First-principles data

According to GFN1-xTB (tight binding), trigonal ordered Ge$_{0.25}$Si$_{0.75}$C (space group #156) (at the lattice parameters of PbSi$_3$C$_4$) (remark: without LO-TO splitting) has a highest Γ-point phonon frequency of 665 cm-1.
According to MACE-MPA-0 (machine-learned potential), WPb2 (space group P6222) (remark: without LO-TO splitting) has a highest Γ-point phonon frequency of 126 cm-1.
According to GGA-PBEsol, monoclinic ZnN$_4$H$_8$Br$_2$ (space group #12) (biaxially strained by -1% in the (001) plane) has an electron effective mass m* of 0.58 m₀.
At the GGA-PBE level, tetragonal GeCuPF (space group #123) shows an elastic Debye temperature θ$_D$ of 389.6 K.
When CaCl2 (deformed rutile, Pnnm) is measured, the static permittivity is 10.5. At the AM05 level, CaCl2 (space group Fm-3m) shows an ε$_s$ of 10.8.
At the GGA-PBE level, tetragonal ordered In$_{0.75}$Ga$_{0.25}$Te (space group #97) (biaxially strained by +4.5% in the (001) plane) (remark: doubtful: the gap is so narrow that the bands may be inverted) shows a m$_h$* (harmonic average over directions) of 0.457 m₀.
At the Tersoff (force field) level, orthorhombic GeSi$_5$ (space group #51) (uniaxial strain ∥ [010]: -0.8%) shows a V/N of 20.4 Å^3/atom.
At the GGA-PBEsol level, monoclinic AgCrO$_2$ (space group #10) shows a total magnetic moment per atom of 0.00 Bohr magnetons per atom.
According to GGA-PBE, cubic YZn (space group #221) (at the lattice parameters of LaZn) has a D(E) averaged from about 0.2 eV below to about 0.2 eV above E$_F$ of 1.126 states/eV per atom, a mean Fermi velocity ⟨v$_F$⟩ of 3.334 10⁵ m/s, an unscreened plasma energy averaged over polarisation directions of 4.089 eV and a ρ$_{0λ}$ averaged over transport directions of 12.29 10⁻¹⁶ Ω m².
At the r²SCAN level, trigonal Nb$_3$VSe$_8$ (space group #156) shows a total magnetic moment per atom of 0.15 Bohr magnetons per atom.
According to GGA-PBE, ZnCd3O4 (space group P-43m) (-0.5% biaxial strain in the (111) plane) has a strain energy E$_s$ of 0.466 meV per atom and an average of the two in-plane principal stresses (tension taken as positive) of -0.720 GPa.
At the GGA-PBEsol level, a two-dimensional structure of MoSe$_2$ shows a frequency of the lowest Γ-point optical mode (negative values denote imaginary frequencies) of 167.8 cm-1.
At the GGA-PBEsol level, cubic ordered Ca$_3$Si$_{0.5}$Ge$_{0.5}$N (space group #225) shows a V/N of 21.4 Å^3/atom.
Experimentally, Cu (Fm-3m) has a C44 of 75.4 GPa (at room temperature, by averaging published measurements, on single crystals), a Poisson's ratio of 0.35 (298 K), a longitudinal speed of sound of 5.01 km/s (298 K), a transverse speed of sound of 2270 m/s (298 K, rolled) and a Debye temperature of 315 K (3-layer polytype, calorimetric, Debye curve matched to heat capacity at half of 3R). According to LDA, Cu (space group Fm-3m) has an elastic constant C$_{44}$ of 115.0 GPa, a Poisson's ratio (Hill) of 0.341, a polycrystalline longitudinal sound velocity of 5.536 km/s, a polycrystalline shear wave velocity of 2.719 km/s and an elastic Debye temperature θ$_D$ of 409.8 K.
According to RPBE, monoclinic CoNiGeSi (space group #4) (biaxially strained by -3% in the (010) plane) has a calculated bandgap energy of 0.00 eV.
When InSe (hexagonal layered) is measured, the smallest direct gap is 1.4 eV. At the SCAN level, tetragonal InSe (space group #140) shows a calculated lowest direct band-gap energy E$_{dir}$ of 0.243 eV.